First-principles data

| Compound | Space group | System | Method | Remark | Result | lab value |
|---|---|---|---|---|---|---|
| CaLa2SnO6 | R-3 | - | SCAN | - | hole effective mass mh* harmonically averaged over directions 1.320 m0 | - |
| Hf3NbO8 | P-4m2, No. 115 | -1.5% equibiaxial strain in (001) | r2SCAN | - | V/N 10.6 Å³/atom | - |
| LiCuZnHfS4 | P222, No. 16 | - | PBEsol | - | calculated direct band gap 1.440 eV | - |
| LaPd5 | F-43m | on the lattice of LaCu5 | PBEsol | - | mean density of states in a window of roughly ±0.2 eV centred on EF 0.714 states/eV per atom; Hill shear modulus 86.64 GPa; polycrystalline Young's modulus (Hill) 237.8 GPa; second-order elastic constant C11 400.2 GPa; second-order elastic constant C12 265.8 GPa; second-order elastic constant C44 102.7 GPa | - |
| V4AlSn | I422, No. 97 | - | HSE06 | without LO-TO splitting | ω_max(Γ) 455 cm-1 | - |
| CeSc2In3 | P4/mmm, No. 123 | - | HSE06 | - | mean density of states in a window of roughly ±0.2 eV centred on EF 0.833 states/eV per atom | - |
| MgTiN2 | I-42d, No. 122 | - | PBEsol | - | static k value 12.9 | - |
| IrAgCuAl5 | P3m1, No. 156 | - | PBEsol | - | calculated bandgap 0.00 eV | - |
| monoclinic benzene (C6H6) | - | - | PET-OMAD-S+D3(BJ) (machine-learned potential) | - | V/N 8.8 Å³/atom | volume = 8.51 Å³/atom (296 K, diffraction) |
| ScLaSe3 | P2_1/m, No. 11 | - | PBEsol | doubtful | static k value 23.4 | - |
| Ir8Ge | I4/mmm | +3% biaxial strain in the (110) plane | r2SCAN | - | unit cell dimension a 8.137 Å; length of lattice vector c 4.006 Å; mass per unit volume 20.21 g/cm³; average nearest-neighbour interatomic distance 2.658 Å; distance from germanium to the closest atom in its first coordination shell 2.664 Å; distance from germanium to the furthest atom in its first coordination sphere 2.914 Å | - |
| C4H2N4S4 | C2/c, No. 15 | - | HSE06+D3 | - | unit cell dimension a 9.727 Å; lattice parameter b 4.920 Å; length of lattice vector c 17.91 Å; mass per unit volume 1.844 g/cm³; average nearest-neighbour interatomic distance 1.361 Å; β (conventional cell) 99.93 degrees | a = 9.706, b = 4.898, c = 18.008 Å (single crystal, 291 K, single-crystal X-ray diffraction, on the paper's own axes) |